Calculated properties

KNaCu2Se2 in P-3m1, (0001) in-plane biaxial strain of -2%; HSE06; theoretical bandgap 1.2 eV
CoTe5 in P2/m, 2 GPa; r2SCAN; theoretical bandgap 0.0 eV
PdAu2AgIn in P3m1, at the lattice parameters of CoAu2AgIn; TM; theoretical bandgap 0.0 eV
Cs2TeCl4I2 in I4/mmm, 3 GPa; TM; theoretical bandgap 1.4 eV
Cu2InAlO4 in P2/m; r2SCAN; theoretical bandgap 1.4 eV
AlB2N3 in I-4m2, (001) in-plane biaxial strain of -0.5%; r2SCAN; theoretical bandgap 3.8 eV
RbK2LuBr6 in R3; vdW-DF2; theoretical bandgap 4.0 eV
Mg3Hf3Cu3Zn2In in Imm2; HSE06; theoretical bandgap 0.0 eV
B20 RuGe; HSE12s; theoretical bandgap 0.6 eV; vs experiment: band gap = 0.15 eV (B20 cubic, ceramic, electrical resistivity)
Ga2AlPAs2 in P3m1, +1.5% biaxial strain parallel to (0001), zero out-of-plane strain; evGW0@r²SCAN; theoretical bandgap 1.9 eV
YZrTaO6 in P42nm, at the lattice parameters of ScZrTaO6; HSE06; theoretical bandgap 5.2 eV
TiWSSe3 in P3m1; HSE06+D3(BJ); theoretical bandgap 0.0 eV
Li2RaPbSe4 in I-42m, at the lattice parameters of Li2RaGeSe4; HISS; theoretical bandgap 2.1 eV
Ga2CO in I-42d; LAK; theoretical bandgap 2.2 eV
NbWGe2Si2 in P4mm; PBEsol; theoretical bandgap 0.0 eV
NaLiAu2F8 in C2/m, +3.6% biaxial strain in the (001) plane; PBE0; theoretical bandgap 5.3 eV